Simulation summary

rMS-RPBEl gives CaInSbSe (#160) a calculated band gap of 0.53 eV.

PBEsol gives WAlO4 (#12) a calculated band gap of 1.07 eV.

r2SCAN gives Ni3ZnO7 (#148) (+2% biaxial strain in the (0001) plane) a calculated band gap of 1.08 eV.

HSE06+D3 gives CH4P2Te (#18) (at 0.5 GPa) a calculated band gap of 0.98 eV.

r2SCAN predicts that MnIr3Al2 (P-3m1) (at 15 GPa) has a calculated band gap of 0.00 eV.

HSE06 predicts that strontium chromate(VI) (#62) (on the lattice of BaCrO4) has a calculated band gap of 3.97 eV. As measured, unstrained SrCrO4 (monazite-type, P21/c) has a band gap of 2.45 eV (optical absorption).

HSE06+D3(BJ) gives C6H2F4O2 (#14) (+1% biaxial strain in the (010) plane) a calculated band gap of 4.34 eV.

HSE06 predicts that Ba2ZrS2Te2 (I4/mmm) (+1.5% uniaxial strain along [001]) has a calculated band gap of 0.63 eV.